Simulation summary

[GGA-PBEsol] Pd-Au compound Pd4Au3 in #12: mean density of states in a window of roughly ±0.4 eV centred on EF = 1.123 states/eV per atom
[r²SCAN] In3Se2 in R-3m, P substituting for Se, 1 in 14: mean density of states in a window of roughly ±0.4 eV centred on EF = 0.289 states/eV per atom
[vdW-DF-C09] 1T-NbS2 in P-3m1: mean density of states in a window of roughly ±0.4 eV centred on EF = 0.503 states/eV per atom
[HISS] Ti-Ir-Al compound Ti2IrAl3 in #194: mean density of states in a window of roughly ±0.4 eV centred on EF = 0.364 states/eV per atom, spin polarisation of the electronic states near the Fermi level = 21.97 %, largest atomic spin magnetic moment = 1.175 Bohr magnetons
[rev-vdW-DF2] La2Ni2GeSi in #99: mean density of states in a window of roughly ±0.4 eV centred on EF = 0.847 states/eV per atom
[DFT-LDA] Fe-Al compound FeAl6 in #63: mean density of states in a window of roughly ±0.4 eV centred on EF = 0.338 states/eV per atom
[GGA-PBEsol] Hf-Zr-Au compound HfZrAu2 in #99: mean density of states in a window of roughly ±0.4 eV centred on EF = 0.510 states/eV per atom
[optB88-vdW] ZrTi3Pt4Si4 in Pm, neutral Pt vacancy (site 3 of 4), 24-atom cell: mean density of states in a window of roughly ±0.4 eV centred on EF = 0.500 states/eV per atom
[GGA-PBEsol] Co9B2Si4 in #121, neutral missing Co atom (v(Co)) (12-fold site), supercell size: 30 atoms: mean density of states in a window of roughly ±0.4 eV centred on EF = 0.829 states/eV per atom, spin polarisation of the electronic states near the Fermi level = -10.09 %, total spin magnetic moment of the cell = 4.126 Bohr magnetons, largest atomic spin magnetic moment = 0.443 Bohr magnetons
[HSEsol] Ta-V-Co compound TaVCo in #46: mean density of states in a window of roughly ±0.4 eV centred on EF = 0.670 states/eV per atom, ΔH_mix relative to Ta2Co (I4/mcm) and V2Co (I4/mcm) = 33.28 meV per atom
[DFT-LDA] La-Zn-Ga compound La2Zn7Ga in #115: mean density of states in a window of roughly ±0.4 eV centred on EF = 0.553 states/eV per atom
[r²SCAN] Au-Cu-Al compound Au6CuAl2 in #69: mean density of states in a window of roughly ±0.4 eV centred on EF = 0.285 states/eV per atom
[HSE] Ag-Cu-Al compound Ag5Cu2Al7 in #187, Si substituting for Al (Si(Al)) (site 1 of 4), x_Si = 14.3% (remark: doubtful: the cells may differ in a second way, such as a distortion that only some of them made, so their differences needn't come from the stated change): mean density of states in a window of roughly ±0.4 eV centred on EF = 0.224 states/eV per atom
[r2SCAN+rVV10+SOC] HfZrTa2Ge2 (hafnium zirconium tantalum germanide) in #107, neutral missing Zr atom (v(Zr)), supercell size: 30 atoms: mean density of states in a window of roughly ±0.4 eV centred on EF = 0.550 states/eV per atom
[HSE] Nb6O (niobium oxide) in #12, neutral missing Nb atom (v(Nb)) (site 2 of 2), supercell size: 28 atoms: mean density of states in a window of roughly ±0.4 eV centred on EF = 0.551 states/eV per atom
[rMGGAC] Fe3Si in Fm-3m: mean density of states in a window of roughly ±0.4 eV centred on EF = 0.712 states/eV per atom, spin polarisation of the electronic states near the Fermi level = -45.95 %, largest atomic spin magnetic moment = 2.622 Bohr magnetons; vs experiment: ordered moment 1.35 μB (DO3 ordered, for Fe, polarized neutron diffraction)
[DFT-LDA] TaTe2 (tantalum telluride) in #187: mean density of states in a window of roughly ±0.4 eV centred on EF = 0.745 states/eV per atom
[r2SCAN+SOC] AuGa in Pnma, Pt substituting for Au, 1 in 16: mean density of states in a window of roughly ±0.4 eV centred on EF = 0.244 states/eV per atom
[r²SCAN] BaLaTi2O5 (barium lanthanum titanium oxide) in #123: mean density of states in a window of roughly ±0.4 eV centred on EF = 0.358 states/eV per atom
[r²SCAN] Ta3W3Mo2 in Amm2, V substituting for Ta (next to 2 Mo, 2 Ta and 4 W), 1 in 12: mean density of states in a window of roughly ±0.4 eV centred on EF = 0.583 states/eV per atom
[DFT-LDA] AuCu3-type UPb3 in #221, Ge substituting for Pb (Ge(Pb)), 1 in every 24 substituted (remark: not the ground state): mean density of states in a window of roughly ±0.4 eV centred on EF = 2.053 states/eV per atom, spin polarisation of the electronic states near the Fermi level = 61.20 %, total spin magnetic moment of the cell = 18.52 Bohr magnetons, largest atomic spin magnetic moment = 2.147 Bohr magnetons
[BEEF-vdW] Sc2SnAs (scandium tin arsenide) in #166: mean density of states in a window of roughly ±0.4 eV centred on EF = 0.404 states/eV per atom
[DFT-LDA] Sn3Ge8C3 in #8, neutral missing Sn atom (v(Sn)) (site 2 of 3), supercell size: 42 atoms: mean density of states in a window of roughly ±0.4 eV centred on EF = 0.172 states/eV per atom
[HSE] Sc-Hf-Pt compound ScHfPt6 in #123, neutral missing Hf atom (v(Hf)), supercell size: 32 atoms: mean density of states in a window of roughly ±0.4 eV centred on EF = 0.513 states/eV per atom
[MVS] OsTlOCl4, 2D slab: mean density of states in a window of roughly ±0.4 eV centred on EF = 0.417 states/eV per atom
[HISS] Ca-Ag-Ga-Al compound Ca2AgGa3Al4 in #115, neutral Ag on the Ca site (Ag(Ca)), supercell size: 30 atoms: mean density of states in a window of roughly ±0.4 eV centred on EF = 0.210 states/eV per atom
[r2SCAN+D3(BJ)] Sr-Pt-Bi compound Sr8PtBi5 in #82, neutral N interstitial (N(i)), supercell size: 28 atoms: mean density of states in a window of roughly ±0.4 eV centred on EF = 0.191 states/eV per atom
[SCAN] HfTa3Si2 in Fmm2: mean density of states in a window of roughly ±0.4 eV centred on EF = 0.530 states/eV per atom
[MN12-SX] HfNi2Si2 (hafnium nickel silicide) in #139: mean density of states in a window of roughly ±0.4 eV centred on EF = 0.368 states/eV per atom
[DFT-LDA] Sr3Ta4O12 (strontium tantalum oxide) in #204 (remark: doubtful): mean density of states in a window of roughly ±0.4 eV centred on EF = 0.158 states/eV per atom
[HSEsol] Ir-Sn compound IrSn2 in #225, Ni substituting for Sn (Ni(Sn)), 1 in every 16 substituted: mean density of states in a window of roughly ±0.4 eV centred on EF = 0.412 states/eV per atom
[optPBE-vdW] Ca-Cu-Zn-Al compound Ca2Cu4Zn3Al in #115, neutral Cu on the Zn site (Cu(Zn)) (4-fold site), supercell size: 30 atoms: mean density of states in a window of roughly ±0.4 eV centred on EF = 0.442 states/eV per atom